Computed values

* Zr2Co3Ge2 (R3m, no. 160): r²SCAN largest local spin moment inside an integration sphere 1.34 μ_B
* MnTi2S6 (C2/m, no. 12): r2SCAN+rVV10 largest local spin moment inside an integration sphere 2.94 μ_B
* Mo2(PO4)(P2O7) (C2): r2SCAN+U largest local spin moment inside an integration sphere 1.66 μ_B, altermagnetic stabilisation energy, min E_other − min EAM -7.8 meV per magnetic atom
* ScFeSi (Pnma): r²SCAN largest local spin moment inside an integration sphere 2.43 μ_B, altermagnetic stabilisation energy, min E_other − min EAM -1.1 meV per magnetic atom
* LaMn6GaGe5 (Amm2): r²SCAN largest local spin moment inside an integration sphere 3.57 μ_B, altermagnetic stabilisation energy, min E_other − min EAM -54 meV per magnetic atom
* BCAO (BaCo2(AsO4)2) (P-1, no. 2): r2SCAN+U largest local spin moment inside an integration sphere 2.57 μ_B [measured: BaCo2(AsO4)2 (R-3): ordered moment 2.5 μB (single crystal, for Co, 1.8 K, VSM)]
* GdMnSbO6 (P312): r2SCAN+U largest local spin moment inside an integration sphere 6.88 μ_B
* Hf5Co2In4 (Pbam, no. 55): r²SCAN largest local spin moment inside an integration sphere 1.03 μ_B, avg. spin splitting (VBM − 1 eV to VBM) 0.021 eV, average spin splitting in the lowest 1 eV of unoccupied states 0.022 eV, altermagnetic stabilisation energy, min E_other − min EAM -0.3 meV per magnetic atom
* CaSc4 (I4/mmm, no. 139): r²SCAN largest local spin moment inside an integration sphere 0.62 μ_B
* CoRh4Ir5 (P4/mmm, no. 123): r²SCAN largest local spin moment inside an integration sphere 1.95 μ_B
* KCe2Se3 (P63/mmc): r2SCAN+rVV10 largest local spin moment inside an integration sphere 1.06 μ_B
* La4FeSb2S10 (Pbcm): r²SCAN largest local spin moment inside an integration sphere 3.19 μ_B, altermagnetic stabilisation energy, min E_other − min EAM -15 meV per magnetic atom
* Ba2PaOsO8 (P-1, no. 2): r²SCAN largest local spin moment inside an integration sphere 0.33 μ_B
* SRO (SrRuO3) (Cmmm, no. 65): r²SCAN largest local spin moment inside an integration sphere 0.57 μ_B [measured: SrRuO3 (Pnma): ordered moment 1.4 μB (for Ru, neutron powder diffraction)]
* Mo7Mn (R-3m, no. 166): r²SCAN largest local spin moment inside an integration sphere 3.37 μ_B
* Na2PaMoO6 (C2/m, no. 12): r²SCAN largest local spin moment inside an integration sphere 0.46 μ_B